Simulation summary

| Formula | Symmetry | System | experimental value | Theory | Volume [Å3/atom] |
|---|---|---|---|---|---|
| Ag2Zn2AlGaTe6 | P1 | at 6 GPa | - | DFT (PBEsol) | 27 |
| GaAl₄BAs₆ | Cm, no. 8 | - | - | DFT (PBEsol) | 21 |
| ZnNiP | F-43m | - | - | WC | 13 |
| SiP | R-3m | - | SiP (Cmc21): volume 20.64 Å³/atom (293 K, diffraction) | rev-vdW-DF2 | 20 |
| Rb₂ZrCl₆ | R3̄, no. 148 | +3.6% biaxial strain in the (11-20) plane | unstrained Rb2ZrCl6 (Fm-3m): volume 29.29 Å³/atom (diffraction) | r²SCAN+D3(BJ) | 30 |
| Sc₄N₃ | Pm3̄m, no. 221 | - | - | DFT (PBEsol) | 13 |
| Mg₂YSi₂ | P4/mmm, no. 123 | +1.6% biaxial strain in the (001) plane | - | DFT (PBEsol) | 20 |
| BiInO₃ | R3c, no. 161 | - | BiInO3 (Pna21): volume 13.99 Å³/atom (diffraction) | r²SCAN50 | 14 |